We ran hybrid DFT (HSE06) on ZnGa2GeO6 in R3 and found that its calculated least direct gap is 4.34 eV and its density is 6.43 g/cm³.
We ran hybrid DFT (HSE06) on Cs2HgP4O12 in I-4 and found that its calculated least direct gap is 5.09 eV.
We ran hybrid DFT (HSE06) on tetragonal Ce1 O4 Th1 in P4/mmm, #123 and found that its calculated least direct gap is 3.40 eV.
We ran HSE06+D3 on monoclinic I7 La1 Mg2 in C2/m, #12 and found that its calculated least direct gap is 2.81 eV, its calculated band gap with spin-orbit coupling is 2.28 eV, its density is 5.19 g/cm³ and its energy above competing phases is 14 meV/atom.
When hexagonal As1 Cs2 P1 Zn2 in P-6m2, #187 is calculated with hybrid DFT (HSE06), the calculated least direct gap is 1.20 eV.
When monoclinic Cl7 Ga2 I1 in C2, #5 is calculated with hybrid DFT (HSE06), the calculated least direct gap is 3.15 eV.
When orthorhombic Cl1 Ga1 O1 in Pca21, #29 is calculated with r²SCAN+rVV10, the calculated least direct gap is 3.39 eV.
We ran HSE06+D3 on hexagonal Bi1 In1 Se2 Te1 in P63mc, #186 (NM calculation) and found that its calculated least direct gap is 1.09 eV and its density is 7.43 g/cm³.
We ran hybrid DFT (HSE06) on orthorhombic Ge1 Pt1 S1 in Pca21, #29 and found that its calculated least direct gap is 1.96 eV.
We ran hybrid DFT (HSE06) on orthorhombic Au1 Na1 Se1 in Pmma, #51 and found that its calculated least direct gap is 2.28 eV.
When BeGeF4 in Pmn21 is calculated with DFT (PBEsol), the calculated least direct gap is 5.27 eV.
When tetragonal O1 Pt1 Th1 in P4/nmm, #129 is calculated with hybrid DFT (HSE06), the calculated least direct gap is 1.11 eV, the density is 13.58 g/cm³ and the energy above competing phases is 228 meV/atom.
When cubic Ba2 H6 Mg1 Pd1 in Fm-3m, #225 is calculated with hybrid DFT (HSE06), the calculated least direct gap is 0.93 eV, the density is 5.08 g/cm³ and the energy above competing phases is 103 meV/atom.
We ran DFT (r2SCAN) on rhombohedral Ge1 Mo1 O7 Th1 in R3m, #160 and found that its calculated least direct gap is 3.86 eV.
As measured, LaNbO4 (C2/c) has a band gap of 4.35 eV (monoclinic fergusonite, powder, UV-vis diffuse reflectance). When monoclinic LaNbO4 is calculated with DFT (r2SCAN), the calculated least direct gap is 4.37 eV.
We ran hybrid DFT (HSE06) on PbCl2-type ThS2 in Pnma and found that its calculated least direct gap is 1.84 eV.